crystal	space group	case	theory	remark	volume [Å³/atom]	measured
SiC	R-3m	+0.8% uniaxial strain along [11-20]	AM05	-	11.1	unstrained SiC (51-layer polytype, R3m): volume = 10.34 Å³/atom (diffraction)
In2GaPAs2	Immm	at 2 GPa	LDA	-	20.0	-
antimony telluride	R-3m	-	CHGNet 0.3.0+D3(BJ) (machine-learned potential)	-	31.6	volume = 31.97 Å³/atom (302 K, diffraction)
Ru2Co2PdNi3	Pmm2	-	WC	-	11.8	-
LiSr2Ge3	Pnnm	-	MACE-MPA-0 (machine-learned potential)	-	25.5	-
GeSb2S4	R-3m	-	rev-vdW-DF2	-	22.4	-
germanium nitride	P31c	-	PET-MAD-S 1.6 (machine-learned potential)	-	12.4	-
Ga4As3Bi	Pmm2	at 6 GPa	CHGNet 0.3.0 (machine-learned potential)	doubtful: it relaxed to a cell whose proportions differ from the given one's by over 8%	23.3	-
RbO4I	F-43m	at 3 GPa	MACE-MPA-0 (machine-learned potential)	-	21.7	RbO4I (I41/a) at ambient pressure: volume = 19.04 Å³/atom (diffraction)
FeCoNi2	Pmm2	-1.2% biaxial strain in the (100) plane	MEAM (force field)	-	11.1	-
lithium metagermanate	Cmc21	-	PBEsol	-	10.6	volume = 10.66 Å³/atom (diffraction)
SiGe	P3m1	+3.6% biaxial strain in the (0001) plane	LAK	-	23.5	-
cubic perovskite barium titanate	-	+3% uniaxial strain along [111]	r2SCAN	-	13.1	unstrained BaTiO3 (Pm-3m): volume = 13.14 Å³/atom (298 K, diffraction)
nickel titanate	R3c	-	r2SCAN	-	10.0	NiTiO3 (R-3): volume = 10.11 Å³/atom (diffraction)
yttrium niobate	P21	-3% biaxial strain in the (001) plane	PBEsol	-	11.4	unstrained YNbO4 (C2/c): volume = 12.22 Å³/atom (diffraction)
SiO2	P213	-	LDA	-	12.7	volume = 15.29 Å³/atom (diffraction)
InGa5P6	Cm	-1.5% biaxial strain in the (001) plane	PET-OMat-S+D3(BJ) (machine-learned potential)	-	20.7	-
RhSn	P63/mmc	-	r2SCAN	-	19.0	RhSn (P213): volume = 16.92 Å³/atom (diffraction)
La2ScInO6	P4/mmm	-	PBE	-	14.0	-
NaTlCl3	Fm-3m	-	MACE-MPA-0 (machine-learned potential)	-	34.5	-
Fe4Pd	I4/mmm	-	PET-OMat-S (machine-learned potential)	-	12.6	-
EuPtBi	P-6m2	at 2 GPa	r2SCAN	doubtful: the cell isn't fully relaxed	24.8	-
La8Te	P-62m	-	PET-MAD-S 1.6 (machine-learned potential)	-	35.6	-
Ag3AsSe3	R3c	+2.25% biaxial strain in the (0001) plane	PET-OMat-S+D3(BJ) (machine-learned potential)	-	22.5	unstrained Ag3AsSe3 (R3c): volume = 23.06 Å³/atom (diffraction)
AlBNAs	R3m	-2.25% biaxial strain in the (10-10) plane	PBEsol	-	11.9	-
rock-salt cadmium telluride	Fm-3m	-	LDA	-	26.1	CdTe (F-43m): volume = 34.01 Å³/atom (diffraction)
Na2Li2SSe	R3m	-	LDA	-	20.1	-
Ga6SbBi5	Cm	-1.5% uniaxial strain along [010]	PET-MAD-S 1.6 (machine-learned potential)	-	31.4	-
LaNi2Ge2	I4/mmm	-	PBE	-	17.6	-
CdSiN2	R3m	-	rSCAN	-	12.2	-
LaNiRhGe2	P4/nmm	-	PBE	-	17.9	-
Re2WMoTe8	Pm	-	r2SCAN+rVV10	-	26.0	-